{"formula": "Ti3Mo3PtAl", "sg": "R3", "xc": "TM", "calculated VBM–CBM gap [eV]": 0.00}
{"formula": "TaRhIrAl", "sg": "Pmmm", "xc": "PBEsol+DMFT", "calculated VBM–CBM gap [eV]": 0.00}
{"formula": "NbLi3S4", "sg": "P-43m", "xc": "DD-r²SCANH", "calculated VBM–CBM gap [eV]": 5.33}
{"formula": "Al3BP4", "sg": "Amm2", "xc": "HSE06", "calculated VBM–CBM gap [eV]": 1.70}
{"formula": "cubic perovskite SrFeO3", "sg": "Pm-3m", "case": "+3% uniaxial strain along [001]", "xc": "PBEsol", "calculated VBM–CBM gap [eV]": 0.00, "observed": "SrFeO3 (Pm-3m): band gap = 0.0 eV (film, ellipsometry)"}
{"formula": "LaCuPdAu", "sg": "Pmmm", "xc": "HSE06", "calculated VBM–CBM gap [eV]": 0.00}
{"formula": "HgK2SiSe4", "sg": "I-42m", "case": "+2.4% [001] uniaxial strain, lateral dimensions fixed", "xc": "mBJ", "calculated VBM–CBM gap [eV]": 2.44}
{"formula": "Zr2BiNaO6", "sg": "Imm2", "xc": "HSE06", "calculated VBM–CBM gap [eV]": 4.20}